First-principles data

HSE06 hybrid DFT gives α-sodium disilicate a calculated least direct gap of 6.60 eV. HSE06 hybrid DFT gives Sr2ZnTeO6 (space group C2/m) a calculated least direct gap of 3.51 eV and a calculated band gap with spin-orbit coupling of 3.52 eV. Experiment gives it a band gap of 4.14 eV (powder, 298 K, diffuse reflectance). r²SCAN+rVV10 gives Er2ZnS4 (space group Fd-3m) (remark: 4f levels left out) a calculated least direct gap of 1.05 eV. HSE06 hybrid DFT predicts that Sr3SiO (space group Pnma) has a calculated least direct gap of 0.70 eV. Experiment gives it an optical gap of 0.84 eV (from a Tauc plot for a direct gap, at room temperature, by diffuse reflectance, on a pressed powder). HSE06 hybrid DFT gives β-niobium oxynitride a calculated least direct gap of 2.88 eV and a calculated band gap with spin-orbit coupling of 2.76 eV. In the lab, NbON (P21/c) shows a band gap of 2.1 eV (film). HSE06 hybrid DFT gives tungsten trioxide (WO3) (space group R3c) a calculated least direct gap of 3.74 eV and a calculated band gap with spin-orbit coupling of 3.60 eV. In experiments on WO3 (P21/c), the smallest direct gap is 3.5 eV (direct optical gap, photoelectrochemical) and the band gap is 2.8 eV (n-type). HSE06 hybrid DFT predicts that SrLa2Al2O7 (space group Cmcm) has a calculated least direct gap of 4.70 eV and a calculated band gap with spin-orbit coupling of 4.70 eV. HSE06 hybrid DFT predicts that Ge2As2Se5 (space group P-3m1) has a calculated least direct gap of 0.74 eV and a calculated band gap with spin-orbit coupling of 0.69 eV. HSE06 hybrid DFT gives Li2CdSnS4 (space group Pmn21) a calculated least direct gap of 3.07 eV and a calculated band gap with spin-orbit coupling of 3.05 eV. When Li2CdSnS4 (Pmn21) is measured, the optical gap is 3.26 eV (diffuse-reflectance spectroscopy) and the band gap is 3.26 eV (orthorhombic). HSE06 hybrid DFT gives CdZn2S3 (space group Cc) a calculated least direct gap of 2.78 eV, a calculated band gap with spin-orbit coupling of 2.75 eV, a density of 4.34 g/cm³ and an energy above competing phases of 10 meV/atom. HSE06 hybrid DFT predicts that calcium tellurite (CaTeO3) (space group P21) has a calculated least direct gap of 4.72 eV, a density of 4.05 g/cm³ and an energy above competing phases of 12 meV/atom. HSE06 hybrid DFT gives Ag2CdSnTe2Se2 (space group C2) a calculated least direct gap of 0.67 eV. HSE06 hybrid DFT gives yttrium borate (YBO3) (space group Cmcm) a calculated least direct gap of 7.12 eV and a calculated band gap with spin-orbit coupling of 7.08 eV. HSE06 hybrid DFT predicts that La2ReO5 (space group I4/m) has a calculated least direct gap of 2.15 eV. HSE06 hybrid DFT predicts that Bi2SeS2 (space group Pnma) has a calculated least direct gap of 1.91 eV and a calculated band gap with spin-orbit coupling of 1.23 eV. HSE06 hybrid DFT gives Sr2Si5N8 (space group Pmn21) a calculated least direct gap of 4.54 eV, a calculated band gap with spin-orbit coupling of 4.49 eV, a density of 3.91 g/cm³ and an energy above competing phases of -46 meV/atom. Experiment gives Sr2Si5N8 (Pmn21) an optical gap of 4.4 eV (approximate, reflection spectrum). PBE0 predicts that KSn(SO4)F (space group P-1) has a calculated least direct gap of 5.82 eV, a calculated band gap with spin-orbit coupling of 5.79 eV, a density of 3.24 g/cm³ and an energy above competing phases of 24 meV/atom. r²SCAN0 gives spinel sodium tungstate a calculated least direct gap of 8.00 eV, a density of 5.27 g/cm³ and an energy above competing phases of -77 meV/atom. r2SCAN meta-GGA gives alpha-aluminum fluoride (space group R-3c) a calculated least direct gap of 9.07 eV. Experimentally, it has a band gap of 11.0 eV (approximate value). HSE06 hybrid DFT predicts that Mg2In2S5 (space group P3m1) has a calculated least direct gap of 1.56 eV. HSE06 hybrid DFT predicts that Y3VO6 (space group R-3) has a calculated least direct gap of 3.11 eV. HSE06 hybrid DFT gives Cd5Se4S (space group P3m1) a calculated least direct gap of 1.57 eV. HSE06 hybrid DFT predicts that Ga3AlN4 (space group Pmn21) has a calculated least direct gap of 3.82 eV, a density of 5.45 g/cm³ and an energy above competing phases of 2 meV/atom. Measurements on Ga3AlN4 (alloy, P63mc) find a band gap of 3.95 eV (film, 106 nm, 300 K, spectroscopic ellipsometry). r²SCANh predicts that monoclinic copper germanium sulfide (space group Cc) has a calculated least direct gap of 1.16 eV, a calculated band gap with spin-orbit coupling of 1.15 eV, a density of 4.48 g/cm³ and an energy above competing phases of -8 meV/atom. In the lab, Cu2GeS3 (Cc) shows a band gap of 1.59 eV (exciton photoluminescence) and a density of 4.36 g/cm³. HSE06 hybrid DFT gives RbCuPdSe5 (space group P21/m) a calculated least direct gap of 1.85 eV and a calculated band gap with spin-orbit coupling of 1.76 eV. r2SCAN meta-GGA gives ZnSnAsP (space group I212121) a calculated least direct gap of 0.74 eV. HSE06+D3 predicts that Cu2BeSnSe4 (space group I-4) has a calculated least direct gap of 1.43 eV, a calculated band gap with spin-orbit coupling of 1.35 eV, a density of 5.72 g/cm³ and an energy above competing phases of -7 meV/atom. HSE06 hybrid DFT gives magnesium hydrogen selenite (Mg(HSeO3)2) (space group P21/c) a calculated least direct gap of 6.07 eV. HSE06 hybrid DFT gives YbMg2Bi2 (space group P-3m1) a calculated least direct gap of 0.83 eV. When it is measured, the band gap is 0.3 eV (powder, thermal gap from Arrhenius fit of intrinsic resistivity). r2SCAN meta-GGA predicts that thallium(III) fluoride (TlF3) (space group Immm) has a calculated least direct gap of 2.16 eV. HSE06 hybrid DFT predicts that Sb2TeS5 (space group P21/m) has a calculated least direct gap of 2.36 eV. HSE06 hybrid DFT predicts that Cu2B2Se3S (space group C2) has a calculated least direct gap of 2.36 eV.